Computed values

Q: What does DFT-PBEsol give for Fe2CoNi (space group Pmmm, No. 47) (+3% (100) biaxial strain, out-of-plane dimension fixed)?
A: The average DOS within approximately ±0.2 eV of the Fermi level is 1.018 states/eV per atom, the mean carrier speed at the Fermi energy is 2.912 10⁵ m/s, the spin polarisation near the Fermi level is -63.78 %, the largest on-site spin moment is 2.601 Bohr magnetons, the E_strain is 26.41 meV/atom and the mean in-plane stress (negative in compression) is 12.29 GPa.

Q: What does RPBE give for BaCaTi2O6 (space group Imm2, No. 44)?
A: The electron effective mass is 0.93 mₑ.

Q: What does GW (G0W0 from PBEsol) give for CsKPtF6 (space group F-43m)?
A: The computed lowest direct bandgap is 6.876 eV.

Q: What does DFT-PBEsol give for InGa2AlAs4 (space group Cm, No. 8)?
A: The formation energy is -0.29 eV per atom.

As measured, WO2 (P21/c) has a volume of 11.09 Å³/atom (diffraction).
Task: estimate the DFT (LDA) result for rutile-type WO2.
Answer: volume 10.8 Å^3/atom

Task: estimate the MACE-MPA-0 (machine-learned potential) result for CuAu-type InGaAs2.
Answer: shear modulus (VRH average) 24.59 GPa, Young's modulus (Voigt–Reuss–Hill average) 64.31 GPa, C11 93.85 GPa, C12 23.26 GPa, C13 47.07 GPa and C33 79.28 GPa

Task: estimate the DFT-PBEsol result for GeScSbSe4 (space group I-4m2) (-1.2% uniaxial strain along [001]).
Answer: E_strain 1.468 meV/atom and uniaxial tensile stress (negative in compression) -1.661 GPa

Task: estimate the DFT-PBE result for hP12-WB2 (space group P63/mmc) (-1.6% biaxial strain in the (10-10) plane).
Answer: average DOS within approximately ±0.4 eV of the Fermi level 0.266 states/eV per atom, E_strain 11.76 meV/atom and mean in-plane stress (negative in compression) -12.78 GPa

Q: What does DFT-PBEsol give for HfNbO4 (space group P-4m2, No. 115)?
A: The formation energy is -3.04 eV per atom.

Task: estimate the DFT-PBEsol result for PbSn4Se5 (space group I4/mmm, No. 139) (under uniaxial strain of +0.75% in the [100] direction).
Answer: lattice constant c 29.89 Å, density 6.679 g/cm^3, average distance from each atom to its closest neighbor 2.964 Å, shortest center-to-vertex distance in the Se coordination polyhedron 2.949 Å, maximum distance from Se to its first-shell neighbors 3.047 Å and mean transverse strain ε_trans -0.243 %

Q: What does PET-OMAD-S (machine-learned potential) give for Ta2NbPO10 (space group Pm, No. 6)?
A: The volume is 12.9 Å^3/atom.

Q: What does DFT-PBEsol give for Ba2MgCrO6 (space group P4/mmm)?
A: The volume is 12.6 Å^3/atom.

Q: What does PBE+D3 give for MgCaO2 (space group R-3m, No. 166) ((11-20) biaxial strain, ε = +2%)?
A: The electron effective mass is 0.37 mₑ.

Measurements on LiF (Fm-3m) at ambient pressure find a band gap of 13.6 eV (direct).
Task: estimate the WC result for LiF (space group Fm-3m) (at 2.5 GPa).
Answer: computed Eg 9.05 eV

Task: estimate the DFT-PBEsol result for GaAlN2 (space group Pmn2_1, No. 31).
Answer: polycrystalline transverse sound velocity 4.891 km/s and elastic-constant Debye temperature TD 729.5 K

Q: What does DFT-PBEsol give for Zn4ZrSb2As2 (space group P4/mmm, No. 123) ((001) biaxial strain, ε = -1.5%)?
A: The lattice strain Δd/d0 of the (001) planes is 0.867 %.

Task: estimate the LDA (VWN)+SOC result for MoSi2 (space group P6/mmm, No. 191).
Answer: DOS at EF 0.502 states/eV per atom

Q: What does PBE+D3(BJ) give for Mo4S7Se (space group P3m1) (-1.5% biaxial strain in the (0001) plane)?
A: The cell length a is 3.116 Å, the lattice constant c is 24.42 Å, the density is 5.558 g/cm^3, the average distance from each atom to its closest neighbor is 2.401 Å, the shortest center-to-vertex distance in the Mo coordination polyhedron is 2.384 Å and the maximum distance from Mo to its first-shell neighbors is 2.507 Å.

Q: What does PET-OMAD-S (machine-learned potential) give for TaVMoP3 (space group P-6)?
A: The volume is 14.1 Å^3/atom.

Q: What does DFT-PBEsol give for NbMo (space group Cmmm, No. 65)?
A: The average DOS within approximately ±0.2 eV of the Fermi level is 0.604 states/eV per atom, the mean carrier speed at the Fermi energy is 7.919 10⁵ m/s, the shear modulus (VRH average) is 81.13 GPa, the Young's modulus (Voigt–Reuss–Hill average) is 218.0 GPa, the relative energy vs. the R-3m polymorph is -352.4 meV/atom and the ν_VRH is 0.343.

Task: estimate the DFT-PBE result for La2Co3Al9 (space group Cmcm).
Answer: volume 16.8 Å^3/atom

Q: What does PBE+U give for Lu2Gd2C7 (space group P2_1/c, No. 14)?
A: The cell length a is 3.680 Å, the lattice parameter b is 13.73 Å, the lattice constant c is 6.504 Å and the β angle of the conventional unit cell is 106.3 °.

In experiments on unstrained Ni2MnGa (phase not stated), the band gap is 0 eV (metallic, no gap).
Q: What does DFT-PBE give for Ni2MnGa (space group Fm-3m) (-1.5% uniaxial strain along [111])?
A: The computed Eg is 0.00 eV.

Task: estimate the revTPSS result for FePdPt2 (space group P4/mmm, No. 123) (remark: not the ground state).
Answer: net spin moment 1.11 μ_B/atom